First-principles data

orthorhombic zinc indate (ZnIn2O4) [Pnma] (-2.4% axial strain in the [100] direction) was studied in r2SCAN, where its computed smallest direct gap equals 1.286 eV.
trigonal ScInGa2S6 [P-3m1] was studied in revTPSS (remark: doubtful: the result may owe much to the strain of another method's geometry), where its computed smallest direct gap equals 0.151 eV.
A nanosheet of SnSSe was studied in PBEsol, where its computed smallest direct gap equals 1.374 eV.
La3ScO6 [R3] (+1.6% biaxial strain in the (0001) plane, other dimensions held) was studied in PBE, where its computed smallest direct gap equals 3.841 eV.
Within PBE0, tetragonal Na2La2Si3O10 [I4/mmm] is found to have a computed smallest direct gap of 6.102 eV.
Within PBEsol, hexagonal ordered LuGa0.5In0.5O3 [P-6m2] is found to have a computed smallest direct gap of 2.353 eV.
Within HSE06, ScYAl2O6 [P-3m1] is found to have a computed smallest direct gap of 5.788 eV.
rhombohedral magnesium silicon nitride (MgSiN2) [R3m] ((0001) in-plane biaxial strain of +3%) was studied in HSE06@PBE, where its computed smallest direct gap equals 2.461 eV. Experiment gives MgSiN2 (Pna21) a smallest direct gap of 6.35 eV (film, optical transmittance).
Within PBE0@PBE, high quartz (silica) (external pressure of 4 GPa) is found to have a computed smallest direct gap of 8.561 eV. Measurements on SiO2 (P42/mnm) at ambient pressure find an optical gap of 8.75 eV (single crystal, 290 K, optical absorption threshold).
orthorhombic ordered Cd0.5Zn0.5F2 [Cmmm] (external pressure of 3 GPa) was studied in HSE06@PBE, where its computed smallest direct gap equals 5.345 eV.
Si2GeN4 [P1] (+1% uniaxial strain along [010]) was studied in r2SCAN, where its computed smallest direct gap equals 4.336 eV.
Within HSEsol, a sheet of Sb2SeTe2 (remark: doubtful: the step to a band edge, which was taken from another method's bands, may not hold here) is found to have a computed smallest direct gap of 1.215 eV.
monoclinic GeC3O8 [C2] was studied in HSEsol, where its computed smallest direct gap equals 6.442 eV.
A sheet of ZrSnS2Se2 (+3% biaxial strain in its plane) was studied in HSE06, where its computed smallest direct gap equals 1.167 eV.
rhombohedral GaIn6P7 [R3m] (-2.4% biaxial strain parallel to (0001), zero out-of-plane strain) was studied in PBEsol, where its computed smallest direct gap equals 0.621 eV.
Within r2SCAN, cubic BaCaYNbO6 [F-43m] is found to have a computed smallest direct gap of 3.449 eV.
A nanosheet of BiGaSeTe2 was studied in PBE0@PBE, where its computed smallest direct gap equals 2.352 eV.
21R-silicon carbide [R3m] was studied in PBE, where its computed smallest direct gap equals 2.948 eV. As measured, SiC (cubic, F-43m) has a smallest direct gap of 6.0 eV (300 K).
Within AM05, tetragonal ordered Sn0.5Ge0.5O2 [P-42_1m] is found to have a computed smallest direct gap of 0.344 eV.
Within HSE06@PBE, trigonal ordered W0.5Mo0.5SSe [P3m1] is found to have a computed smallest direct gap of 2.117 eV. Experimentally, W0.5Mo0.5SSe (alloy, P63/mmc) has an optical gap of 1.74 eV (nanostructure, UV-Vis absorbance).
Within LDA, a nanosheet of VReTe4 is found to have a computed smallest direct gap of 0.732 eV.
Within PBE+D3, tetragonal Ge2SiN4 [I-42d] (-3.6% biaxial strain parallel to (001), zero out-of-plane strain) is found to have a computed smallest direct gap of 3.310 eV.
hexagonal strontium titanate (SrTiO3) [P6_3/mmc] (+3.6% biaxial strain parallel to (0001), zero out-of-plane strain) was studied in PBE, where its computed smallest direct gap equals 1.649 eV. Measurements on unstrained SrTiO3 (cubic perovskite, Pm-3m) find a smallest direct gap of 3.75 eV.
hexagonal hafnium carbide (HfC) [P6_3mc] was studied in HSE06@PBE, where its computed smallest direct gap equals 1.599 eV.
Within HSE06@PBE, zinc-blende ZnS ([001], [110] shear strain component = +1.2%) is found to have a computed smallest direct gap of 3.369 eV. Experiment gives unstrained ZnS (β, F-43m) a band gap of 3.6 eV (0 K).
Within HSE06@PBE, trigonal K2PdC2 [P-3m1] (at the lattice parameters of Rb2PdC2) is found to have a computed smallest direct gap of 2.208 eV. In experiments on unstrained K2PdC2 (P-3m1), the smallest direct gap is 2.55 eV (powder, diffuse reflectance).
Within HSE03, wurtzite aluminum nitride is found to have a computed smallest direct gap of 5.304 eV. When it is measured, the band gap is 6.2 eV (2H, direct).
Within PBEsol, K2NbBiO6 [R3] is found to have a computed smallest direct gap of 1.381 eV.
tetragonal KLiSe [P4/nmm] (under uniaxial strain of +1.6% in the [100] direction, other dimensions fixed) was studied in GW (G0W0@PBE), where its computed smallest direct gap equals 4.192 eV.
Within HSE06@PBE, rhombohedral Ba3AsPO8 [R3m] (+3% axial strain in the [0001] direction) is found to have a computed smallest direct gap of 6.473 eV.
cubic titanium orthosilicate (TiSiO4) [F-43m] was studied in HSE06, where its computed smallest direct gap equals 6.055 eV.
K3Cl2Br [I4/mmm] was studied in HSE06@PBE, where its computed smallest direct gap equals 5.964 eV.